Computed values

Within optB88-vdW, V_S^{0} (site 3 of 4) in SnMo3S8 (space group P-6m2) (periodic cell with 36 atoms) is found to have a density of states within about 0.4 eV of the Fermi level of 0.179 states/eV per atom.
Within PBE, Ba3ZrRu2O9 (space group P6_3/mmc) is found to have a density of states within about 0.4 eV of the Fermi level of 0.417 states/eV per atom, a spin polarisation near the Fermi level of -26.77 % and a largest spin moment on one atom of 0.622 μB.
A neutral Mo vacancy (site 2 of 2) in Mo2Ta2S7Se (space group P3m1) (36-atom cell) was studied in SCAN, where its density of states within about 0.4 eV of the Fermi level equals 0.366 states/eV per atom.
ZrTiH2 (space group Pmmm) was studied in PBE+rVV10L, where its density of states within about 0.4 eV of the Fermi level equals 0.604 states/eV per atom.
Within PBE, Pd_Au in Au (gold) (sublattice concentration 1/27) (remark: doubtful) is found to have a density of states within about 0.4 eV of the Fermi level of 0.371 states/eV per atom.
Within GFN1-xTB (tight binding), MoSi3C4 (space group Cm) is found to have a density of states within about 0.4 eV of the Fermi level of 0.273 states/eV per atom.
Ni (nickel) was studied in PBE, where its density of states within about 0.4 eV of the Fermi level equals 1.541 states/eV per atom, its spin polarisation near the Fermi level equals -69.76 % and its largest spin moment on one atom equals 0.669 μB. Experiment gives Ni (Fm-3m) an ordered moment of 0.62 μB (for Ni, neutron scattering).
Sn_Sb in ordered InP0.5Sb0.5 (space group R3m) (sublattice concentration 1/7) was studied in PBEsol, where its density of states within about 0.4 eV of the Fermi level equals 0.137 states/eV per atom.